Calculated properties

crystal; symmetry; observed; theory; result
monoclinic C₂₀H₁₂Ag₂O₄; C2/c, #15; -; r2SCAN+rVV10; "effective electron mass in the b direction 6.4 m0; electron m* at 23° relative to the a–b plane normal 26 m0"
monoclinic SrV₄S₇; P2₁/c, #14; -; r2SCAN; atomic volume 19.0 Å3/atom
CuF2; Pbcn; CuF2 (P21/c): ordered moment = 0.75 μB (for Cu, at 1.9 K, by neutron diffraction, on a powder); HSE06; highest Cu on-site moment magnitude within atom-centered spheres 0.82 μB
monoclinic silver gallium telluride; P2₁/c, #14; -; r2SCAN+rVV10; "effective electron mass at 5° to the a direction 0.091 m0; electron m* at 5° relative to the a–b plane normal 0.11 m0; effective electron mass in the b direction 0.14 m0"
Y4CN; Imma; -; r2SCAN; "imaginary dielectric function ε2 (interband only) at 0.5 eV 23; imaginary dielectric function ε2 (interband only) at 0.75 eV 24; imaginary dielectric function ε2 (interband only) at 1 eV 13; imaginary dielectric function ε2 (interband only) at 1.25 eV 6.4; imaginary dielectric function ε2 (interband only) at 1.5 eV 6.0; imaginary dielectric function ε2 (interband only) at 2 eV 11"
Th5BS4; I4/m; -; r2SCAN; atomic volume 23.4 Å3/atom
triclinic CaBiVO₅; P-1, #2; -; r2SCAN; "nearest-neighbour bond length d(V–O) 1.68 angstrom; nearest-neighbour bond length d(Bi–O) 2.11 angstrom; nearest-neighbour bond length d(Ca–O) 2.33 angstrom"
TaMnFeCo; F-43m; -; r2SCAN; "density of states at the Fermi level with spin-orbit coupling 0.46 per eV per atom; binding energy per atom relative to free atoms (SOC included) 5.13 eV/atom"
orthorhombic CaZnSnO₄; Imma, #74; -; r2SCAN; atomic volume 13.2 Å3/atom
monoclinic Sr₃Al₂Ge₂; C2/m, #12; -; r2SCAN; product of resistivity and electron mean free path along the least favourable axis 64.7 ×10⁻¹⁶ Ω m²
cubic Sr₃MgO; Pm-3m, #221; -; r2SCAN+rVV10; "main component Vzz of the EFG tensor at Sr -6.85 ×10²¹ V/m²; strontium electric field gradient (EFG) asymmetry parameter 0.00; magnitude of the Sr quadrupole coupling constant 50.5 MHz; Sr NQR frequency ν_NQR (highest line) 8.42 MHz; main component Vzz of the EFG tensor at Mg 0.00 ×10²¹ V/m²; main component Vzz of the EFG tensor at O 0.00 ×10²¹ V/m²"
cubic Cs₂PaUSe₆; Fm-3m, #225; -; r2SCAN+rVV10; "cesium 5p occupation number per atom 6.0; centre of gravity of the occupied Cs 5p states with respect to the top of the valence band -7.84 eV; protactinium 6d occupation number per atom 2.8; protactinium 5f occupation number per atom 1.7; centre of gravity of the occupied Pa 5f states with respect to the top of the valence band -1.57 eV; uranium 6d occupation number per atom 2.7"
Sr6YMn(BO3)6; P-1; -; r2SCAN+U; magnetisation μ0M 0.12 T
triclinic Ba₄Y₃F₁₇; P1, #1; -; r2SCAN; "nearest-neighbour bond length d(Y–F) 2.24 angstrom; nearest-neighbour bond length d(Ba–F) 2.60 angstrom; first-neighbor distance r(F–F) 2.83 angstrom"
hexagonal YAuGa; P-6m2, #187; -; r2SCAN; "mean Bader effective charge QB of Y 1.76 e; mean Bader effective charge QB of Au -1.47 e; mean Bader effective charge QB of Ga -0.29 e"
tetragonal MoPd₃Pt₄; I4/mmm, #139; -; r2SCAN; "product of resistivity and electron mean free path along the least favourable axis 13.9 ×10⁻¹⁶ Ω m²; spin polarisation of the current 6 %"